In the lab, In2O3 (Ia-3) shows a formation enthalpy of -925.8 kJ/mol (298 K, Kubaschewski thermochemical tables). We ran optB88-vdW on Rh2O3(II)-type In2O3 (remark: doubtful: it includes the strain energy of another functional's geometry) and found that its ΔHf is -1.78 eV/atom. We ran rev-vdW-DF2 on GeAs2CTe5 in P3m1 and found that its ΔHf is 0.44 eV/atom. We ran LDA on ReTe2 in No. 160 and found that its ΔHf is 0.18 eV/atom. We ran PBE+D3 on CdPb3O4 in No. 99 (remark: doubtful: it includes the strain energy of another functional's geometry) and found that its ΔHf is -1.03 eV/atom. We ran MACE-MPA-0 (machine-learned potential) on Hg2PCl in No. 160 and found that its ΔHf is -0.17 eV/atom. We ran LDA on BaSrGe2O6 in P4/mmm (remark: doubtful: it includes the strain energy of another functional's geometry) and found that its ΔHf is -2.54 eV/atom. We ran PBE on ordered InSe0.25S0.75 in No. 6 (remark: doubtful: it includes the strain energy of another functional's geometry) and found that its ΔHf is -0.49 eV/atom. When Eu2CoMoO6 in Immm is calculated with PBE+U, the ΔHf is -2.48 eV/atom. We ran PBEsol on HfTiTa2Si8 in No. 6 (remark: doubtful: it includes the strain energy of another functional's geometry) and found that its ΔHf is -0.51 eV/atom. When Fe3Co2Ni7 in No. 115 is calculated with PW91 (remark: doubtful: it includes the strain energy of another functional's geometry), the ΔHf is -0.07 eV/atom. When RbAgI2 in P-3m1 is calculated with r2SCAN (remark: doubtful: it includes the strain energy of another functional's geometry), the ΔHf is -1.05 eV/atom. We ran r2SCAN on Ta2W3CN4 in No. 38 (remark: doubtful: it includes the strain energy of another functional's geometry) and found that its ΔHf is -0.62 eV/atom. We ran PBE+U on CuCoV2O7 in No. 5 and found that its ΔHf is -1.91 eV/atom. When GeSi7 in Pm is calculated with MACE-MPA-0 (machine-learned potential), the ΔHf is 0.00 eV/atom. We ran PBEsol on CaTl2Si2 in P4mm and found that its ΔHf is 0.23 eV/atom. When AgGaSi in No. 216 is calculated with RPBE, the ΔHf is 0.17 eV/atom. When ordered Bi2Se0.5S0.5 in No. 164 is calculated with vdW-DF, the ΔHf is -0.20 eV/atom. When an ultrathin sheet of PtSSe is calculated with PBEsol, the ΔHf is -0.37 eV/atom. We ran PET-OMAD-S (machine-learned potential) on BAl5P6 in Cm and found that its ΔHf is -0.42 eV/atom. We ran rSCAN on MgInP2C2 in No. 25 (remark: doubtful: it includes the strain energy of another functional's geometry) and found that its ΔHf is 0.36 eV/atom. When BaPbO3 in Imma (started as Imma) is calculated with AM05 (remark: doubtful: it includes the strain energy of another functional's geometry), the ΔHf is -1.70 eV/atom. We ran PET-MAD-S 1.6 (machine-learned potential) on ordered Zn0.25Cd0.75S in No. 38 (Ima2 order) and found that its ΔHf is -0.86 eV/atom. We ran PBE on Ge3Se2O4 in No. 5 and found that its ΔHf is -1.03 eV/atom. We ran RPBE on PbNb2O6 in No. 146 (remark: doubtful: it includes the strain energy of another functional's geometry) and found that its ΔHf is -2.23 eV/atom.